Sn3P4 (P-43m), with the lattice vectors of Ge3P4
functional: HSE06
calculated smallest direct gap: 1.026 eV

La2CdPtO6 (R-3), +2.4% [1-100] uniaxial strain
functional: HSE06
calculated smallest direct gap: 3.394 eV
strain energy E_s: 3.035 meV per atom
uniaxial stress (+ tensile, − compressive): 3.055 GPa

AgCdAlTe3 (Cm), (001) plane strained biaxially by +0.8%
functional: MS2
calculated smallest direct gap: 0.777 eV

LiCd2GaS4 (I-4), +4.5% biaxial strain in the (001) plane, other dimensions held
functional: PBEsol+D3(BJ)
calculated smallest direct gap: 1.516 eV

C6H6N2O4Se (Cc), on the lattice of C6H6N2O4S
functional: r²SCAN+D3(BJ)
calculated smallest direct gap: 2.857 eV

Rb3SbTe4 (I-43m)
functional: GGA-PBEsol
calculated smallest direct gap: 0.459 eV

C18H10Cl2O2S2 (P-1), -2.4% uniaxial strain along [100]
functional: LDA
calculated smallest direct gap: 1.200 eV
measured: unstrained C18H10Cl2O2S2 (P-1): optical gap = 2.08 eV (295 K, optical spectroscopy)

BaVSSe2 (Amm2), spin-paired calculation
functional: HSE06
remark: doubtful
calculated smallest direct gap: 0.648 eV

K6Na6BiSb3 (Cm)
functional: r²SCAN0
calculated smallest direct gap: 1.521 eV

Zn2P2O7 (P21/c)
functional: HSE06
calculated smallest direct gap: 6.320 eV

Ag3P11 (Cm), (100) plane strained biaxially by -1%
functional: r²SCAN
calculated smallest direct gap: 1.367 eV

C16H4F6P2Se2 (P-1)
functional: r²SCAN+rVV10
remark: doubtful: the cell isn't fully relaxed
calculated smallest direct gap: 1.653 eV

SnIBr2 (C2/m), -2% biaxial strain in the (001) plane
functional: evGW0@r²SCAN
calculated smallest direct gap: 4.561 eV

Zn3InGaSe6 (R3)
functional: LDA
calculated smallest direct gap: 0.876 eV

SiSb4Te7 (P-3m1)
functional: evGW@r²SCAN
remark: doubtful
calculated smallest direct gap: 0.427 eV

Na2PdBr6 (R-3)
functional: HSE06+D3(BJ)
calculated smallest direct gap: 2.063 eV
orientationally averaged effective hole mass (harmonic average): 0.720 m0